With HSE06, we obtain for SnCdAg2S4 (Pm) a theoretical largest Eg near the Fermi energy of 0.588 eV and a theoretical energy separation between the highest filled and lowest empty states of 0.588 eV.
Experimentally, undoped MgGeO3 (Pbca) has an optical gap of 5.68 eV (polycrystal, 295 K, diffuse reflectance). Calculations on Ge-site Ni in CaIrO3-type MgGeO3 (1 out of 6) with r2SCAN+rVV10 (remark: doubtful) yield a theoretical largest Eg near the Fermi energy of 1.987 eV.
With HSE06, we obtain for RbCu2I3 (Pnma) a theoretical largest Eg near the Fermi energy of 3.507 eV and a theoretical energy separation between the highest filled and lowest empty states of 3.507 eV.
Calculations on a neutral Mg vacancy in MgCd2ZnO4 (P1) (32-atom cell) with r2SCAN yield a theoretical largest Eg near the Fermi energy of 0.789 eV and a theoretical energy separation between the highest filled and lowest empty states of 0.043 eV.
In the lab, Zn2SiO4 (willemite, R-3) shows a band gap of 5.4 eV. With r2SCAN-L, we obtain for Zn2SiO4-V (Imma) a theoretical largest Eg near the Fermi energy of 2.592 eV and a theoretical energy separation between the highest filled and lowest empty states of 2.592 eV.
Calculations on Te-site Se in BiCa4Te2Br (I4/mmm) (1 out of 10) with N12 yield a theoretical largest Eg near the Fermi energy of 1.000 eV and a theoretical energy separation between the highest filled and lowest empty states of 1.000 eV.
Calculations on Se-site Cl in HgCd2S2Se (Imm2) (1 out of 5) with HSE06 yield a theoretical largest Eg near the Fermi energy of 1.227 eV and a theoretical energy separation between the highest filled and lowest empty states of 0.000 eV.
With PBEsol, we obtain for a neutral Ga antisite on the Al site in AlGaMgSe3Te (P1) (supercell of 35 atoms) a theoretical largest Eg near the Fermi energy of 1.807 eV and a theoretical energy separation between the highest filled and lowest empty states of 1.807 eV.
With HSE06, we obtain for Al3NP2 (P6_3mc) a theoretical largest Eg near the Fermi energy of 0.933 eV and a theoretical energy separation between the highest filled and lowest empty states of 0.933 eV.
With HSE06, we obtain for Sr-site Ir (6-fold site) in Sr3SiO5 (P4/ncc) (1 out of 12) a theoretical largest Eg near the Fermi energy of 1.928 eV, a theoretical energy separation between the highest filled and lowest empty states of 1.928 eV and a net μ_spin per cell of 1 μ_B.
In experiments on AgCNS (C2/c), the band gap is 3.4 eV (powder, nanostructure, diffuse reflectance). With r2SCAN, we obtain for Fe substituting for Ag in orthorhombic AgCNS (Pnnm) (1 in 8) a theoretical largest Eg near the Fermi energy of 1.147 eV and a theoretical energy separation between the highest filled and lowest empty states of 1.147 eV.
Calculations on Ba2SrNBi (P4/mmm) with HSE06 (remark: doubtful) yield a theoretical largest Eg near the Fermi energy of 0.257 eV.
When undoped SnSrO3 (Pnma) is measured, the band gap is 4.1 eV. With HSE06, we obtain for Sr-site Rb in orthorhombic SnSrO3 (Pnma) (1 out of 8) (remark: doubtful: the cell isn't fully relaxed) a theoretical largest Eg near the Fermi energy of 2.986 eV, a theoretical energy separation between the highest filled and lowest empty states of 0.154 eV, a net μ_spin per cell of 1 μ_B and a largest atomic spin magnetic moment of 0.320 μ_B.
Calculations on MoSr3O6 (R-3) with revTPSS yield a theoretical largest Eg near the Fermi energy of 2.728 eV and a theoretical energy separation between the highest filled and lowest empty states of 2.728 eV.
Experimentally, undoped PbO2 (β, P42/mnm) has an optical gap of 1.7 eV. Calculations on Pb-site Mg in rutile PbO2 (12.5% Mg substitution) with HSEsol yield a theoretical largest Eg near the Fermi energy of 0.481 eV, a theoretical energy separation between the highest filled and lowest empty states of 0.481 eV, a net μ_spin per cell of 2 μ_B and a largest atomic spin magnetic moment of 0.855 μ_B.
Calculations on F-site H (site 2 of 3) in SbAuF6 (P-1) (1 out of 24) with MS-B86bl yield a theoretical largest Eg near the Fermi energy of 1.697 eV and a theoretical energy separation between the highest filled and lowest empty states of 1.697 eV.
Calculations on Ru substituting for Ta in Na3TaS4 (I-42m) (1 in 5) with r2SCAN+rVV10 (remark: doubtful) yield a theoretical largest Eg near the Fermi energy of 0.749 eV.
When GeO2 (P42/mnm) is measured, the band gap is 4.68 eV (rutile). With HISS, we obtain for argutite (GeO2) a theoretical largest Eg near the Fermi energy of 5.406 eV and a theoretical energy separation between the highest filled and lowest empty states of 5.406 eV.
With LDA, we obtain for Te substituting for S in AgBiSF2 (Cmcm) (1 in 6) a theoretical largest Eg near the Fermi energy of 1.965 eV and a theoretical energy separation between the highest filled and lowest empty states of 1.965 eV.
With GAM, we obtain for S-site P (next to 4 Cd) in Cd4BeS5 (I-4) (1 out of 15) a theoretical largest Eg near the Fermi energy of 1.542 eV and a theoretical energy separation between the highest filled and lowest empty states of 0.000 eV.
Calculations on a neutral missing Cl atom in ThOHCl (R-3m) (supercell of 32 atoms) with DD-r2SCANH yield a theoretical largest Eg near the Fermi energy of 3.870 eV, a theoretical energy separation between the highest filled and lowest empty states of 1.947 eV, a net μ_spin per cell of 1 μ_B and a largest atomic spin magnetic moment of 0.046 μ_B.
Calculations on a neutral Ga vacancy (site 6 of 6) in Ga6Al2N5P3 (Pm) (32-atom cell) with HSE06 yield a theoretical largest Eg near the Fermi energy of 0.434 eV and a theoretical energy separation between the highest filled and lowest empty states of 0.000 eV.
Calculations on O-site Cl in MnBaCO3F2 (P6_3/m) (1 out of 18) with r2SCAN+rVV10 yield a theoretical largest Eg near the Fermi energy of 2.254 eV and a theoretical energy separation between the highest filled and lowest empty states of 2.254 eV.
Calculations on Zn-site Bi (site 1 of 3) in Zn3Hg2CdS6 (P3m1) (1 out of 12) with HLE17 yield a theoretical largest Eg near the Fermi energy of 1.201 eV and a theoretical energy separation between the highest filled and lowest empty states of 0.000 eV.
Calculations on Ti3HfMg2O10 (Cm) with N12-SX yield a theoretical largest Eg near the Fermi energy of 4.697 eV and a theoretical energy separation between the highest filled and lowest empty states of 4.697 eV.
Calculations on NbLaBa2O6 (C2/m) with RS-DDH yield a theoretical largest Eg near the Fermi energy of 5.146 eV and a theoretical energy separation between the highest filled and lowest empty states of 5.146 eV.
With HSE06, we obtain for a neutral missing Cd atom (site 2 of 3) in Zn2HgCd3Se6 (Cm) (supercell of 36 atoms) (remark: doubtful: the moment doesn't fit the electron count, so bands are partly filled on this k-mesh) a theoretical largest Eg near the Fermi energy of 1.226 eV, a theoretical energy separation between the highest filled and lowest empty states of 0.000 eV, a net μ_spin per cell of 1.248 μ_B and a largest atomic spin magnetic moment of 0.251 μ_B.
With HISS, we obtain for Zn3S2Te (P3m1) a theoretical largest Eg near the Fermi energy of 1.629 eV and a theoretical energy separation between the highest filled and lowest empty states of 1.629 eV.
Calculations on a neutral missing Zn atom in ZnCd2S2Te (Cm) (supercell of 36 atoms) with r2SCAN0 (remark: doubtful: the k-mesh, or the interpolation on it, may be too coarse) yield a theoretical largest Eg near the Fermi energy of 1.220 eV, a net μ_spin per cell of 0.000 μ_B and a largest atomic spin magnetic moment of 0.284 μ_B.
With TM, we obtain for N-site O in AlScY2N4 (I-4) (6.25% O substitution) a theoretical largest Eg near the Fermi energy of 2.021 eV and a theoretical energy separation between the highest filled and lowest empty states of 0.000 eV.
Experimentally, SrTiO3 (Pm-3m) has a band gap of 3.2 eV (bulk). With PBEsol+U+SOC, we obtain for cubic SrTiO3 (Pm-3m) a theoretical largest Eg near the Fermi energy of 2.161 eV and a theoretical energy separation between the highest filled and lowest empty states of 2.161 eV.
Calculations on a neutral missing Se atom (site 2 of 3) in Sn3Pb4S4Se3 (Cm) (supercell of 42 atoms) with rev-vdW-DF2 (remark: doubtful: the cells may differ in a second way, such as a distortion that only some of them made, so their differences needn't come from the stated change) yield a theoretical largest Eg near the Fermi energy of 0.333 eV and a theoretical energy separation between the highest filled and lowest empty states of 0.333 eV.